## zinc blende mercuric selenide, (110) facet, 4.3 Å film
r2SCAN+rVV10 results
E_vac − E_CBM: 4.2 eV

## monoclinic WMoS2Se2 [Cm, No. 8]
HSE06@PBE results
calculated lowest direct band-gap energy E_dir: 1.752 eV
experimental value: WMoS2Se2 (alloy, P63/mmc): optical gap 1.74 eV (nanostructure, UV-Vis absorbance)

## monoclinic KY2AgO4 [C2/m, No. 12], (010) facet, 6.8 Å film
PBEsol results
⟨dNN⟩: 2.128 Å
geometric slab thickness excluding atomic radii: 7.642 Å
minimum atomic pair distance r_min: 2.040 Å

## Sb4Se3Te2S [Pm]
PET-OMat-S+D3(BJ) (machine-learned potential) results
B0: 35 GPa

## trigonal Al5GaN6 [P31m, No. 157], (10-10) facet, 14.1 Å film
PET-OMat-S (machine-learned potential) results
surface energy: 2.2 J m-2

## tetragonal FePdSn4 [I422, No. 97]
PBEsol results
formation enthalpy: -0.2 eV per atom

## rhombohedral SnZnSeTe [R3m, No. 160], (11-20) facet, 10.2 Å film
PBEsol results
ionization energy: 4.8 eV

## ZrTiSeS5 [Pm], sheet, 1 layer
HSE06 results
remark: doubtful
ionization energy: 6.3 eV

## chalcopyrite copper aluminium diselenide, (110) facet, 3.9 Å film
PBE+D3(BJ) results
ionization energy: 5.9 eV

## hexagonal ScBC [P6_3/mmc, No. 194], (11-20) facet, 7.3 Å film
r²SCAN results
⟨dNN⟩: 1.903 Å
geometric slab thickness excluding atomic radii: 6.389 Å
minimum atomic pair distance r_min: 1.584 Å

## RbFeS2 [C2/c], (001) surface, 7.2 Å film
PBEsol results
ionization energy: 4.4 eV

## trigonal Au2Cu [P-3m1, No. 164], (0001) facet, 6.6 Å film
PW91 results
remark: doubtful: the k-mesh, or the interpolation on it, may be too coarse
average DOS within approximately ±0.2 eV of the Fermi level: 0.298 states/eV per atom

## orthorhombic Ti2SiGe [Pmmm, No. 47], point defect V_Ti (q = 0) (site 1 of 2), under -1.2% of biaxial strain in the (100) plane (on the ordered crystal's own axes), 32-atom cell
PBE results
average DOS within approximately ±0.4 eV of the Fermi level: 0.689 states/eV per atom

## AlBP2 [Cm]
PET-OMAD-S (machine-learned potential) results
volume: 16 Å^3/atom

## orthorhombic TaNbAsP [Imm2, No. 44], (010) facet, 6.9 Å film
rev-vdW-DF2 results
average DOS within approximately ±0.2 eV of the Fermi level: 0.519 states/eV per atom

## tetragonal niobium monophosphide [I4_1md, No. 109], (110) facet, 4.7 Å film
RPBE results
remark: doubtful: it includes the strain energy of another functional's geometry
surface energy: 1.8 J m-2